First-principles data

We ran DFT (PBEsol) on cubic RuSi2 (Fm-3m, cubic) (at the lattice parameters of CoSi2) and found that its mean nearest-neighbour distance is 2.300 Å and its average distance from the Ru site to its 8 nearest neighbors is 2.300 Å.
When rhombohedral Sc6GaN7 (R-3m, rhombohedral) is calculated with optB86b-vdW (remark: doubtful: it includes the strain energy of another functional's geometry), the formation energy per atom is -1.87 eV atom⁻¹.
We ran DFT (PBE) on tetragonal ordered Mg0.5Cd0.5Te (I-42d, tetragonal) (+3% [001] uniaxial strain, lateral dimensions fixed) and found that its calculated smallest valence-to-conduction band gap at the same k-point is 1.310 eV.
We ran PET-OMAD-S (machine-learned potential) on fluorite-type platinum dialuminide (Fm-3m, cubic) and found that its volume per atom is 17.1 Å3/atom. In the lab, it shows a volume of 17.20 Å³/atom (diffraction).
When orthorhombic MnFePd3Ni3 (Pmm2, orthorhombic) (+2.4% uniaxial deformation along [001]) is calculated with DFT (PBEsol), the a-axis length is 3.663 Å, the unit-cell parameter b is 3.695 Å, the lattice constant c is 7.453 Å, the density is 9.978 g cm⁻³, the mean nearest-neighbour distance is 2.573 Å and the min. Pd–1NN distance is 2.563 Å.
We ran PET-MAD-S 1.6 (machine-learned potential) on rhombohedral ordered W0.25Mo0.75 (R-3m, rhombohedral) (-2.4% uniaxial deformation along [1-100]) and found that its volume per atom is 15.7 Å3/atom.
We ran DFT-LDA on a 2D slab of ordered Sn0.5Ge0.5Te (+2% in-plane biaxial strain) (remark: doubtful) and found that its electron affinity (EA) is 3.55 eV.
When trigonal BaCa2F6 (P-3m1, trigonal) is calculated with DFT (PBEsol) (remark: doubtful), the hole effective mass mh* harmonically averaged over directions is 3.408 m₀.